DFT results

Within r2SCAN, Pt6SiGe3 in C2/m (+0.8% uniaxial strain along [100]) is found to have a lattice parameter a of 12.40 angstrom, a b-axis lattice constant of 3.362 angstrom, a unit cell dimension c of 7.618 angstrom, a D_calc of 14.81 g/cm3, a mean nearest-neighbor separation of 2.554 angstrom and a minimum distance from Ge to its nearest neighbors of 2.554 angstrom.
Within HISS, Al4P3N in Pm-3m is found to have a bulk modulus B of 141 GPa.
NbTi₃C₄ in #47 was studied in LDA (remark: doubtful: it includes the strain energy of another functional's geometry), where its heat of formation equals -0.93 eV/atom.
Within PBEsol, InGa₆Sb₇ in #119 is found to have an average volume per atom of 29.4 Å^3/atom.
Within HSE06, ordered In₀.₂₅Ga₀.₂₅Al₀.₅N in #160 (under biaxial strain of -1.2% in the (0001) plane) is found to have a computed band gap of 2.14 eV.
CuAl in #123 was studied in PBEsol (remark: without LO-TO splitting), where its maximum zone-center phonon frequency (no LO-TO splitting) equals 252 cm^-1.
TaAu in #129 (lattice fixed to that of TaPt) was studied in EAM (force field) (remark: doubtful: it relaxed to a cell whose proportions differ from the given one's by over 8%; without LO-TO splitting), where its maximum zone-center phonon frequency (no LO-TO splitting) equals 150 cm^-1.
ordered Ga₀.₅Al₀.₅P in #160 (under biaxial strain of +0.75% in the (0001) plane) was studied in PBEsol, where its energy difference ΔE with respect to the unstrained lattice equals 1.319 meV per atom and its mean in-plane stress σ_∥ (positive = tensile) equals 1.399 GPa.
Within SevenNet-l3i5+D3(BJ) (machine-learned potential), Cs2MgH4 in I4/mmm (+0.8% uniaxial strain along [100]) is found to have a lowest zone-centre optic mode frequency (negative when imaginary) of -245.1 cm^-1.
KTaO₃ in #38 was studied in r2SCAN, where its direction-averaged optical dielectric constant equals 4.911 and its zero-frequency electronic refractive index (directional average) equals 2.216. Experiment gives KTaO3 (Pm-3m) an electronic permittivity of 4.592. Experiment gives KTaO3 (cubic perovskite, Pm-3m) a refractive index of 2.24 (at 633 nm, 298 K).
Within PET-OMat-S (machine-learned potential), NbMo4Si in Amm2 (+2% uniaxial strain along [001], other dimensions held) is found to have an energy difference ΔE with respect to the unstrained lattice of 5.584 meV per atom and a uniaxial normal stress (compression negative) of 5.565 GPa.
Within LDA, Kr in #223 (pressure: 1.5 GPa) is found to have a lowest zone-centre optic mode frequency (negative when imaginary) of 22.98 cm^-1.
Within EAM (force field), TaTiMo₃ in #107 (remark: without LO-TO splitting) is found to have a maximum zone-center phonon frequency (no LO-TO splitting) of 254 cm^-1.
Pt5Zn3 in R-3m was studied in PET-MAD-S 1.6 (machine-learned potential), where its heat of formation equals -0.44 eV/atom.
Within HSE06, Fe2Pt in Fd-3m (remark: doubtful; without LO-TO splitting) is found to have a maximum zone-center phonon frequency (no LO-TO splitting) of 449 cm^-1.
Within PET-OMat-S (machine-learned potential), In₇P₂As₃Sb₂ in #160 (under uniaxial strain of -1.5% in the [11̄00] direction) is found to have an energy difference ΔE with respect to the unstrained lattice of 1.325 meV per atom and a uniaxial normal stress (compression negative) of -0.902 GPa.
Pd₂AuIn₂ in #156 was studied in WC, where its density of states within about 0.2 eV of the Fermi energy equals 0.394 states/eV per atom.
NbMoS₃Se in #156 (+1.5% uniaxial deformation along [112̄0], cell otherwise fixed) was studied in r2SCAN+D3(BJ), where its mean nearest-neighbor separation equals 2.457 angstrom, its minimum distance from Se to its nearest neighbors equals 2.529 angstrom and its distance from Se to its farthest first-shell neighbor equals 2.539 angstrom.
KNa₂Au₃SbAs in #160 was studied in HSE06, where its lattice parameter a equals 5.924 angstrom, its unit cell dimension c equals 20.44 angstrom, its D_calc equals 6.999 g/cm3 and its mean nearest-neighbor separation equals 2.846 angstrom.
Cs3Li3As2 in R-3m was studied in WC, where its electron effective mass m* equals 0.19 m_e.
H₂HgNCl in #51 (under uniaxial strain of -1% in the [010] direction) was studied in LDA, where its average volume per atom equals 13.8 Å^3/atom.
CuAgMnSiTe₄ in #82 was studied in PET-OMat-S (machine-learned potential), where its lowest zone-centre optic mode frequency (negative when imaginary) equals 42.22 cm^-1.
Within MS2, ZrV₂B₆ in #191 is found to have a density of states within about 0.2 eV of the Fermi energy of 0.396 states/eV per atom.
Within MACE-MPA-0 (machine-learned potential), PtCuAl4 in R-3m is found to have a G_Hill of 43.01 GPa, a Young's modulus (Voigt–Reuss–Hill average) of 113.3 GPa, an elastic stiffness constant C11 of 159.3 GPa, an elastic stiffness constant C12 of 73.71 GPa, an elastic stiffness constant C13 of 70.96 GPa and an elastic stiffness constant C33 of 180.9 GPa.
CuBS₂ in #122 (under uniaxial strain of -0.5% in the [110] direction) was studied in r2SCAN, where its average strain perpendicular to the loading direction equals 0.126 %.
NiO in R-3m (-3% uniaxial strain along [1-100], other dimensions held) was studied in r2SCAN, where its highest Γ-point phonon frequency of the simulation cell equals 540.5 cm^-1, its largest on-site spin moment equals 1.579 μB, its energy difference ΔE with respect to the unstrained lattice equals 9.288 meV per atom and its uniaxial normal stress (compression negative) equals -11.32 GPa. Experimentally, unstrained NiO (NaCl type, rhombohedrally distorted, R-3m) has an ordered moment of 1.8 μB (for Ni).
ordered Zn₀.₅Cd₀.₂₅Hg₀.₂₅S₀.₇₅Se₀.₂₅ in #6 was studied in r2SCAN (remark: without LO-TO splitting), where its maximum zone-center phonon frequency (no LO-TO splitting) equals 313 cm^-1.
Within PET-OMat-S+D3(BJ) (machine-learned potential), RbBiSTe in #160 is found to have a bulk modulus B of 33 GPa.
Within PBEsol, Ta₃W in #63 is found to have a density of states within about 0.2 eV of the Fermi energy of 0.999 states/eV per atom.
Within PBEsol, RbBe2BO3F2 in R32 is found to have a computed band gap of 6.07 eV. In experiments on it, the optical gap is 7.75 eV (UV absorption edge).
Within vdW-DF-cx, Cd₂GaAl₂ in #10 is found to have a density of states within about 0.2 eV of the Fermi energy of 0.404 states/eV per atom.
Within BEEF-vdW, NbRh₄Al₅ in #123 (remark: without LO-TO splitting) is found to have a maximum zone-center phonon frequency (no LO-TO splitting) of 389 cm^-1.